Calculated properties

HfPd6Al in Cmmm, ordered, space group Cmmm / r²SCAN / density of states within about 0.4 eV of the Fermi level: 0.440 states/eV per atom / energy relative to the P4/mmm order: 15.76 meV/atom
carbon diselenide (CSe2) in P4_2/mnm / HSE06+D3 / computed smallest direct gap: 3.255 eV / elastic constant C11: 2.77 GPa / elastic constant C12: 2.78 GPa / elastic constant C13: 2.48 GPa / elastic constant C33: 3.88 GPa / elastic constant C44: 0.92 GPa
ordered ZnS0.25Se0.75 in Amm2, -1.5% axial strain in the [010] direction / PBEsol / electron effective mass: 0.11 m_e
OCl2 in I41/amd, at 0.5 GPa / HSE06+D3(BJ) / computed smallest direct gap: 2.861 eV
Na2CoSnSe4 in I-4 / MACE-MPA-0 (machine-learned potential) (remark: doubtful: it relaxed to a cell whose proportions differ from the given one's by over 8%) / bulk modulus: 24 GPa
ordered Ga0.875Al0.125As0.25Sb0.75 in Pm, +2.4% equibiaxial strain in (001) / PET-OMAD-S+D3(BJ) (machine-learned potential) / energy relative to the unstrained cell: 6.887 meV/atom / mean in-plane stress, positive in tension: 1.702 GPa
Ba2Pt2Au2BiAsSn2 in Pm / r²SCAN / density: 10.53 g/cm³ / mean distance to the nearest neighbour: 2.823 Å / lattice constant a: 4.754 Å / lattice constant b: 4.743 Å / lattice constant c: 11.05 Å / β of the conventional cell: 90.50 °
V2Ag5 in I4/mmm / PBEsol / density of states within about 0.2 eV of the Fermi level: 0.658 states/eV per atom
C in C2/m / PET-OMAD-S (machine-learned potential) / volume: 6 Å³/atom [experiment: C (Fd-3m): volume 5.67 Å³/atom (323 K, diffraction)]
CaPt3Si2 in P6/mmm / BLYP / density of states within about 0.2 eV of the Fermi level: 0.596 states/eV per atom / shear modulus (Hill average): 23.50 GPa / Young's modulus (Hill average): 66.25 GPa / elastic constant C11: 128.8 GPa / elastic constant C12: 104.9 GPa / elastic constant C13: 109.4 GPa
Pd4Ag in R-3m, ε = +2% along [11-20], all other strain components zero / PBEsol (remark: doubtful: the average over energy may be far from the value at the Fermi level itself, and can even change the other way) / density of states within about 0.2 eV of the Fermi level: 1.688 states/eV per atom
Sr5Ba in P4/mmm, using the Sr5Ca cell parameters / PBEsol / mean distance to the nearest neighbour: 3.989 Å / mean distance from the Ba site to its 8 nearest neighbours: 4.040 Å
bismuth diselenide (BiSe2) in P-1, at a pressure of 1 GPa / HSE06+D3(BJ) / computed smallest direct gap: 0.850 eV
Al7P3As3Sb in Imm2 / PBEsol (remark: doubtful) / electron effective mass: 0.51 m_e
FeB-type titanium monosilicide in Pnma, +4.5% shear deformation between [001] and [010] / TM / density of states within about 0.2 eV of the Fermi level: 0.301 states/eV per atom
TiW5Ge2 in P-4m2, at a pressure of 12 GPa / PBEsol / density of states within about 0.2 eV of the Fermi level: 0.411 states/eV per atom
Gd3O in P6_322 / SevenNet-l3i5 (machine-learned potential) / bulk modulus: 85 GPa
Cd6ZnS2Se5 in R3m / PET-OMat-S (machine-learned potential) / lowest optical phonon at the zone centre (negative if imaginary): 20.09 cm⁻¹
Mn5Pt in Cmmm, +3.38% shear deformation between [001] and [100] / HSE06 / magnetic moment: 0.0 μB/atom
Sc2Al3BN6 in R3 / HSE06 / computed smallest direct gap: 4.675 eV / hole mass (harmonic mean over directions): 2.646 m_e
C6H16O4P2 in P-1, at 4 GPa / HSE06+D3 (remark: doubtful) / hole mass (harmonic mean over directions): 1.279 m_e
IrPdSi2 in Pmc2_1 / PBEsol (remark: without LO-TO splitting) / highest zone-center phonon: 428 cm-1
Ti2FeIr2PdZn2 in P-4m2 / HSE06 / computed band gap: 0.0 eV
Ni6In2BiSb in P-6m2 / MACE-MPA-0 (machine-learned potential) / lowest optical phonon at the zone centre (negative if imaginary): 45.09 cm⁻¹
ordered Hf0.6Ti0.4Se1.8Te0.2 in P3m1 / r²SCAN+rVV10 / density of states within about 0.4 eV of the Fermi level: 0.208 states/eV per atom
SrCaTiO4 in Cmcm / PBEsol / shear modulus (Hill average): 64.37 GPa / Young's modulus (Hill average): 168.2 GPa / Poisson's ratio (Hill average): 0.306 / longitudinal speed of sound in a polycrystal: 7.226 km/s / transverse speed of sound in a polycrystal: 3.818 km/s
C6H4BrNO in P2_1/c, at a pressure of 2 GPa / SCAN0 / computed smallest direct gap: 4.953 eV
ordered In0.4Al0.6As0.8Sb0.2 in Imm2 / PET-OMat-S (machine-learned potential) / bulk modulus: 55 GPa
Ti2Rh in I4/mmm, +3% uniaxial strain along [001] / HSE06 / computed band gap: 0.0 eV [experiment: unstrained Ti2Rh (phase not stated): band gap 0 eV (a metal, no gap)]
ordered Mg0.25Zn0.75Co in P4/mmm / LDA (VWN) / magnetic moment: 0.6 μB/atom
Sc4HfNi5 in P4/mmm / MACE-MPA-0 (machine-learned potential) (remark: without LO-TO splitting) / highest zone-center phonon: 228 cm-1
ordered Zr0.5Ti0.5PdSi2 in Pm / r²SCAN / shortest distance from Ti to its first shell of neighbours: 2.496 Å / longest distance from Ti to its first shell of neighbours: 2.919 Å